SiO2 (Cmc21): calculated and measured properties

Volume. Calculations give 16.69 Å³/atom with r2SCAN+rVV10 and 17.07 Å³/atom with r2SCAN. In the lab it is 16.90 Å³/atom (150 K, diffraction).